{"formula": "3C-silicon carbide", "sg": "#216", "xc": "r²SCAN", "remark": "doubtful: it includes the strain energy of another functional's geometry", "total-energy difference E − E_P3m1 [meV atom⁻¹]": -0.79}
{"formula": "HfZr2TiSe8", "sg": "R3m", "xc": "GGA-PBEsol", "mass per unit volume [g cm⁻³]": 6.976, "average nearest-neighbor distance [angstrom]": 2.633, "length of lattice vector a [angstrom]": 4.917, "length of lattice vector c [angstrom]": 35.49, "mean distance between the Se site and its first-shell neighbors [angstrom]": 2.997}
{"formula": "tetragonal TaNbAl6 intermetallic", "sg": "#123", "case": "+0.5% biaxial strain in the (001) plane", "xc": "GGA-PBEsol", "density of states within about 0.2 eV of the Fermi energy [states/eV per atom]": 0.134, "elastic strain energy [meV atom⁻¹]": 0.758, "mean in-plane stress σ∥ (positive = tensile) [GPa]": 1.647}
{"formula": "orthorhombic Hf2TiCN2", "sg": "#44", "xc": "PET-OMAD-S (machine-learned potential)", "formation energy [eV/atom]": -1.66}
{"formula": "Ga4As3Sb", "sg": "Pmm2", "xc": "GGA-PBEsol", "B0 [GPa]": 63}
{"formula": "monoclinic PdPt3Ge2Si2", "sg": "#6", "case": "-2.4% biaxial strain in the (001) plane", "xc": "GGA-PBE", "density of states within about 0.2 eV of the Fermi energy [states/eV per atom]": 0.285, "elastic strain energy [meV atom⁻¹]": 12.99, "mean in-plane stress σ∥ (positive = tensile) [GPa]": -5.250}
{"formula": "1T-tin diselenide", "sg": "#164", "case": "+5.4% shear strain between [1-100] and [0001]", "observed": "unstrained SnSe2 (CdI2 type, P-3m1): smallest direct gap = 1.62 eV (single crystal, 300 K, forbidden direct transitions, optical absorption edge)", "xc": "GW (G₀W₀@PBE)", "computed direct band gap [eV]": 1.688}
{"formula": "tetragonal NbRhCo2 intermetallic", "sg": "#123", "xc": "GGA-PBEsol", "formation energy [eV/atom]": -0.31}
{"formula": "tetragonal sodium silver oxide (NaAgO)", "sg": "#139", "xc": "GGA-PBE", "me* [m0]": 0.53}
{"formula": "trigonal sulfur (S)", "sg": "#152", "observed": "S (Fddd): band gap = 2.65 eV (298 K)", "xc": "r²SCAN", "remark": "doubtful: it relaxed to a cell whose proportions differ from the given one's by over 8%", "computed bandgap energy [eV]": 2.36}
{"formula": "rhombohedral Co3PdNi3 intermetallic", "sg": "#146", "xc": "EAM (force field)", "remark": "without LO-TO splitting", "ω_max(Γ) [1/cm]": 273}
{"formula": "InSc5N6", "sg": "R3", "case": "on the lattice of InGa5N6", "xc": "GGA-PBE", "average nearest-neighbor distance [angstrom]": 1.993, "average distance from the Sc site to its 4 nearest neighbors [angstrom]": 1.995}
{"formula": "moschelite (HgI)", "sg": "I4/mmm", "case": "at 3 GPa", "xc": "GLLB-SC", "hole effective mass mh* harmonically averaged over directions [m0]": 0.376}
{"formula": "monoclinic hafnium titanium nitride (HfTi5N6)", "sg": "#12", "case": "-0.8% biaxial strain in the (010) plane", "xc": "PET-MAD-S 1.6 (machine-learned potential)", "elastic strain energy [meV atom⁻¹]": 1.823, "mean in-plane stress σ∥ (positive = tensile) [GPa]": -3.782}
{"formula": "Sn3HfF10", "sg": "Pmmm", "case": "at 6 GPa", "xc": "PBE0@PBE", "computed direct band gap [eV]": 4.088}
{"formula": "CoTe", "sg": "P63/mmc", "xc": "MACE-MPA-0 (machine-learned potential)", "min. optical phonon freq. at Γ (imag. as negative) [1/cm]": 68.78}
{"formula": "CaF2-type cobalt disilicide", "case": "+2% biaxial strain in the (001) plane", "observed": "unstrained CoSi2 (Fm-3m): volume = 12.87 Å³/atom (diffraction)", "xc": "SevenNet-l3i5 (machine-learned potential)", "volume per atom [A^3/atom]": 13.0}
{"formula": "SiS2-type beryllium bromide", "case": "-2.4% uniaxial strain along [001]", "observed": "unstrained BeBr2 (Ibam): volume = 26.77 Å³/atom (diffraction)", "xc": "PET-OMat-S+D3(BJ) (machine-learned potential)", "volume per atom [A^3/atom]": 26.0}
{"formula": "D03 triiron silicide", "observed": "saturation moment per atom = 1.2 μB (DO3, extrapolated to 0 K)", "xc": "RPBE", "magnetization M [μ_B/atom]": 1.31}
{"formula": "BiSbSe3", "case": "sheet", "xc": "r²SCAN", "remark": "doubtful", "conduction band minimum below the vacuum level [eV]": 4.93}
{"formula": "MgW", "sg": "Cmmm", "case": "+0.75% biaxial strain in the (001) plane", "xc": "GGA-PBEsol", "length of lattice vector a [angstrom]": 3.369, "b lattice parameter [angstrom]": 4.265, "length of lattice vector c [angstrom]": 4.684, "mass per unit volume [g cm⁻³]": 10.27, "average nearest-neighbor distance [angstrom]": 2.717, "shortest Mg nearest-neighbour distance [angstrom]": 2.717}
{"formula": "NbSe2", "case": "sheet", "xc": "GGA-PBE", "density of states within about 0.2 eV of the Fermi energy [states/eV per atom]": 0.908}
{"formula": "beta-Si3N4", "sg": "P63/m", "case": "-0.8% biaxial strain in the (0001) plane", "observed": "unstrained Si3N4 (cubic spinel, Fd-3m): band gap = 4.8 eV (powder, soft X-ray absorption and emission spectroscopy)", "xc": "HSE06@PBE", "computed direct band gap [eV]": 5.966}
{"formula": "orthorhombic niobium aluminum boride (NbAlB4)", "sg": "#47", "case": "-1.2% biaxial strain in the (100) plane", "xc": "PET-MAD-S 1.6 (machine-learned potential)", "volume per atom [A^3/atom]": 8.7}